[r2SCAN] RbScAs2O7 (P21/c): volume = 16.1 Å³ per atom; vs experimental value: volume 15.93 Å³/atom (293 K, diffraction)
[r2SCAN] LiYCu2O4 (P4/mmm): volume = 10.9 Å³ per atom
[r2SCAN, static, by perturbation theory] PbTiTeO6 (P312): powder-averaged static d = 1.23 pm/V, largest static d for like polarisations = 1.78 pm/V
[r2SCAN] CaLuNi (Pmmn): density = 5.80 g/cm³, energy above competing phases = 30 meV/atom, cohesive energy = 3.96 eV/atom, states at Fermi level = 0.71 per eV per atom